DFT results

LiMgN, (101) film, roughly 12 Å in thickness, outermost Li sites occupied by Cu
functional: rev-vdW-DF2
theoretical energy gap: 1.08 eV

Ga2SeS [P63mc], sheet, 3 layers
functional: GLLB-SC
theoretical energy gap: 2.57 eV

ordered NaTa0.5Nb0.5O3 [P4/m, #83]
functional: GW (G₀W₀@PBE)
theoretical energy gap: 3.08 eV

VNbO5 [P2/m, #10]
functional: HSE06 hybrid DFT
theoretical energy gap: 2.20 eV

B1 BaS(001) surface, 16.1 Å thick film
functional: r2SCAN meta-GGA
theoretical energy gap: 2.43 eV
experiment: bulk BaS (NaCl type, Fm-3m): band gap = 3.81 eV (single crystal, 2 K, indirect, X conduction band to Γ valence band)

Cd2AlGa3Se8 [C2]
functional: DFT (PBEsol)
theoretical energy gap: 1.46 eV

tetragonal GeO2(110) surface, 9.4 Å thick film
functional: AM05
theoretical energy gap: 1.24 eV
experiment: bulk GeO2 (rutile, P42/mnm): band gap = 4.68 eV (10 K, optical absorption)

rock-salt ZrC [Fm-3m], (110) surface, 11.6 Å film
functional: DFT (PBEsol)
theoretical energy gap: 0.00 eV

B31 NiSi(001) surface, 11.0 Å thick film
functional: r2SCAN+rVV10
theoretical energy gap: 0.00 eV
experiment: bulk NiSi (Pnma): band gap = 0 eV (a metal, no gap)

ZrTiO4 [P2/c], (001) surface, 10.2 Å film
functional: PBE+U
theoretical energy gap: 2.38 eV
experiment: bulk ZrTiO4 (alloy, Pbcn): band gap = 3.65 eV (diffuse reflectance at room temperature)

InN(110) surface [F-43m, #216], 7.1 Å thick film
functional: r2SCAN+D3(BJ)
theoretical energy gap: 0.82 eV
experiment: bulk InN (zincblende, F-43m): band gap = 0.61 eV (direct)

ordered Sn0.5Ge0.5S0.5Te0.5(010) surface [Cm, #8], 6.3 Å thick film
functional: HSE06@PBE
theoretical energy gap: 0.89 eV

ordered In0.6Al0.4P [I-4m2, #119]
functional: DFT (PBEsol)
theoretical energy gap: 1.20 eV
experiment: In0.6Al0.4P (alloy, P63mc): band gap = 2.23 eV (nanostructure, 300 K, photoluminescence)

Al4BSb5(100) surface [Imm2, #44], 8.4 Å thick film
functional: DFT (PBEsol)
theoretical energy gap: 0.45 eV

ScNbO4 [Pc, #7]
functional: DFT (PBE)
theoretical energy gap: 2.59 eV
experiment: ScNbO4 (monoclinic wolframite-type, P2/c): band gap = 4.8 eV (powder, UV-vis diffuse reflectance)

monoclinic GaAlO3 [C2/m, #12]
functional: AM05
theoretical energy gap: 3.05 eV
experiment: GaAlO3 (alloy, R-3c): band gap = 6.45 eV (film, XPS energy-loss onset)

monoclinic Li2ZrO3(010) surface [C2/c, #15], 4.5 Å thick film
functional: HSE06@PBE
theoretical energy gap: 3.64 eV
experiment: bulk Li2ZrO3 (C2/c): smallest direct gap = 5.5 eV (powder, UV-vis diffuse reflectance)

Ga2AlN3(11-20) surface [P3m1, #156], 8.0 Å thick film
functional: DFT (PBE)
theoretical energy gap: 1.61 eV
experiment: Ga2AlN3 (alloy, P63mc): band gap = 4.09 eV (film, photoluminescence peak)

ordered Ga1.5Al0.5S3 [R3, #146]
functional: PBE0@PBE
theoretical energy gap: 2.68 eV

KNa2AsO4(100) surface [I-42m, #121], 8.6 Å thick film
functional: DFT-LDA
theoretical energy gap: 3.11 eV

ordered Hf0.5Zr0.5S2 [P2/m, #10]
functional: PBE0+D3(BJ)
theoretical energy gap: 2.14 eV

TlAlPAs(11-20) surface [P3m1, #156], 10.3 Å thick film
functional: HSE06 hybrid DFT
theoretical energy gap: 1.16 eV

Sn6TeSSe10, sheet
functional: HSE06@PBE
theoretical energy gap: 1.24 eV

Ga2AlP2As [P3m1], (11-20) surface, 5.9 Å film
functional: DFT (PBEsol)
theoretical energy gap: 0.28 eV

ordered Mg0.4Cd0.2Zn0.4S(11-20) surface [R3m, #160], 3.9 Å thick film
functional: HSEsol
theoretical energy gap: 3.59 eV

HfS2, sheet
functional: DFT (PBE)
theoretical energy gap: 1.20 eV

low cristobalite (SiO2)
functional: HSE06@PBE
theoretical energy gap: 7.57 eV
experiment: SiO2 (amorphous, fused silica): band gap = 9.0 eV (298 K)

ZnSe(110) surface, 15.9 Å thick film
functional: HSE06@PBE
theoretical energy gap: 2.64 eV
experiment: bulk ZnSe (F-43m): band gap = 2.7 eV (bulk)

GeSb2Te4 [R3m, #160]
functional: DFT-LDA
theoretical energy gap: 0.19 eV

InGa2P3(100) surface [I-4m2, #119], 5.9 Å thick film
functional: HSE06@PBE
theoretical energy gap: 0.91 eV

Pt3TeSSe4 [Cm, #8]
functional: PBE+D3(BJ)
theoretical energy gap: 0.00 eV

ordered BiSI0.5Cl0.5 [Pmn2_1, #31]
functional: HSE06@PBE
theoretical energy gap: 2.57 eV